| Crystal | Space group | System | Theory | Remark | Result | measured |
|---|---|---|---|---|---|---|
| α-Al2O3 | R-3c | - | DFT (PBE) | - | formation energy -3.00 eV per atom | formation enthalpy = -399.09 kcal/mol (corundum (α), 298 K) |
| Al<sub>3</sub>Ru<sub>2</sub> | I4/mmm | Ga substitutional on Al (Ga<sub>Al</sub>) (next to 9 Al and 5 Ru), 1-in-27 replacement | optB88-vdW | - | density of states within about 0.4 eV of the Fermi level 0.319 states/eV per atom | - |
| Ge<sub>2</sub>Ta (0001) | P6<sub>2</sub>22 | film 11.3 angstroms in thickness | DFT (PBE) | - | work function 4.35 eV | - |
| GaS | R-3m | sheet, 3 layers | r²SCAN+D3(BJ) | - | ionization energy 6.04 eV | GaS (P63/mmc): ionisation energy = 6.5 eV |
| PtSiZr | Pnma | - | DFT (PBEsol) | - | lattice constant a 6.578 Å; lattice constant b 3.883 Å; lattice constant c 7.530 Å; density 10.86 g/cm³; mean distance to the nearest neighbour 2.561 Å; shortest distance between two atoms 2.468 Å | a = 6.597, b = 3.902, c = 7.54 Å (powder XRD, on the paper's own axes) |
| In<sub>2</sub>Ni<sub>3</sub>Sb<sub>2</sub> (010) | Cm | film 4.1 angstroms in thickness | DFT (PBE) | - | mean distance to the nearest neighbour 2.529 Å; distance between the film's outermost nuclei 2.864 Å; shortest distance between two atoms 2.480 Å | - |
| NbRu2Al | Fm-3m | (110) surface, 8.7 Å film | DFT (PBE) | - | work function 4.47 eV | - |
| SSe<sub>3</sub>Te<sub>2</sub>Zn<sub>6</sub> | P1 | - | r2SCAN meta-GGA | - | volume 21.8 Å³ per atom | - |
| Ge<sub>3</sub>Si<sub>7</sub> | Imm2 | - | PET-OMAD-S (machine-learned potential) | - | formation energy 0.01 eV per atom | - |
| Mo<sub>3</sub>NaSe<sub>3</sub> (0001) | P6<sub>3</sub>/m | film 11.2 angstroms in thickness | DFT (PBE) | - | calculated band gap 0.00 eV | - |
| BiSb3Te6 | Cm | - | PBE+D3(BJ) | - | lattice constant a 20.12 Å; lattice constant b 4.300 Å; lattice constant c 7.457 Å; density 6.951 g/cm³; mean distance to the nearest neighbour 3.036 Å; β of the conventional cell 97.03 ° | - |
| L12 Au<sub>3</sub>Cu (111) | - | film 9.2 angstroms in thickness | WC | doubtful: it includes the strain energy of another functional's geometry | surface energy 1.08 J/m² | - |
| C<sub>2</sub>TaTi (11-20) | R-3m | film 9.3 angstroms in thickness | DFT (PBEsol) | - | mean distance to the nearest neighbour 2.121 Å; distance between the film's outermost nuclei 7.725 Å; shortest distance between two atoms 2.044 Å | - |
| NbW3S4Se4 | Pm | - | GFN1-xTB (tight binding) | - | density of states within about 0.4 eV of the Fermi level 0.310 states/eV per atom | - |
| alpha-Al | - | neutral C at an interstitial site (C<sub>i</sub>), 36 atoms per supercell, pure elements as reference | r2SCAN meta-GGA | doubtful | formation energy 1.33 eV | - |
| S<sub>2</sub>Se<sub>2</sub>SnZr | P2/m | - | PBE+D3(BJ) | without LO-TO splitting | highest zone-center phonon 302 cm⁻¹ | - |